Calculated properties

Formula & Symmetry & Case & Functional & Result & observed \\
\hline
Nb15Rh & Pm-3m, no. 221 & - & r²SCAN & unit-cell parameter a 6.560 Å & - \\
half-Heusler CoSnTa & - & P(Sn), 1 out of 8 & r²SCAN & unit-cell parameter a 5.877 Å; average nearest-neighbor distance at the 4-coordinate dopant site 2.413 Å; relative change in volume per atom -2.240 % & - \\
γ-molybdenum monocarbide & P-6m2, no. 187 & Ni(Mo), 1 out of 18 & r²SCAN & unit-cell parameter a 2.908 Å; unit-cell edge length c 2.805 Å; average nearest-neighbor distance at the 6-coordinate dopant site 2.235 Å; relative change in volume per atom -0.653 % & - \\
ordered Mg0.25Cd0.5Zn0.25Te & Pmm2, no. 25 & - & r²SCAN & unit-cell parameter a 4.533 Å; lattice constant b 9.099 Å; unit-cell edge length c 6.422 Å & - \\
rubidium hexabromotitanate(IV) & Fm-3m, no. 225 & - & HSE06 & unit-cell parameter a 10.68 Å; theoretical density 3.805 g/cc; nearest-neighbor distance averaged over all atoms 2.789 Å; mean nearest-neighbor distance d_NN(Br) 2.506 Å & a = 10.39 Å (K2PtCl6 type, X-ray powder diffraction) \\
copper & Fm-3m, no. 225 & Rh(Cu), 1 out of 27 & r²SCAN & unit-cell parameter a 3.588 Å; average nearest-neighbor distance at the 12-coordinate dopant site 2.560 Å; relative change in volume per atom 1.110 % & - \\
NbO4V & C2/c, no. 15 & - & HSE06 & unit-cell parameter a 6.559 Å; lattice constant b 10.29 Å; unit-cell edge length c 4.860 Å; theoretical density 5.708 g/cc; nearest-neighbor distance averaged over all atoms 1.936 Å; β (conventional cell) 132.5 ° & - \\
Ga2Se2Te & I41md & Al substituting for Ga, 1 in 12 & r²SCAN & unit-cell parameter a 7.336 Å; unit-cell edge length c 10.81 Å; average nearest-neighbor distance at the 4-coordinate dopant site 2.468 Å; relative change in volume per atom -0.166 % & - \\
Pd3ZnIn2 & P4/mmm & - & r²SCAN & unit-cell parameter a 3.186 Å; unit-cell edge length c 9.619 Å; theoretical density 10.45 g/cc; nearest-neighbor distance averaged over all atoms 2.743 Å; minimum nearest-neighbour distance 2.677 Å & - \\
Al4InTe7 & Pmn2_1, no. 31 & - & r²SCAN & unit-cell parameter a 17.34 Å; lattice constant b 7.074 Å; unit-cell edge length c 6.927 Å & - \\
lithium niobite & P6_3/mmc, no. 194 & Ca(Nb), 1 out of 8 & r²SCAN & unit-cell parameter a 2.945 Å; unit-cell edge length c 10.40 Å; average nearest-neighbor distance at the 6-coordinate dopant site 2.241 Å; relative change in volume per atom 2.507 % & - \\
chalcopyrite-type CuN2P & - & Ru(Cu), 1 out of 8 & r²SCAN & unit-cell parameter a 4.491 Å; unit-cell edge length c 7.709 Å; average nearest-neighbor distance at the 4-coordinate dopant site 2.182 Å; relative change in volume per atom 1.571 % & - \\
CaGePd2Si & P4/nmm, no. 129 & - & r²SCAN & unit-cell parameter a 4.233 Å; unit-cell edge length c 10.11 Å & - \\
Ge3Y5 & P6_3/mcm, no. 193 & Al(Ge), 1 out of 12 & r²SCAN & unit-cell parameter a 8.514 Å; unit-cell edge length c 6.468 Å; average nearest-neighbor distance at the 11-coordinate dopant site 3.243 Å; relative change in volume per atom 0.837 % & - \\
Ba3BiNaO6 & R-3c, no. 167 & - & r²SCAN & unit-cell parameter a 10.43 Å; unit-cell edge length c 12.12 Å & - \\
orpiment (arsenic(III) sulfide) & - & - & r2SCAN+D3(BJ) & unit-cell parameter a 4.287 Å; lattice constant b 9.626 Å; unit-cell edge length c 12.18 Å & a = 4.22, b = 9.57, c = 11.46 Å (monoclinic layered orpiment, powder XRD, on the paper's own axes) \\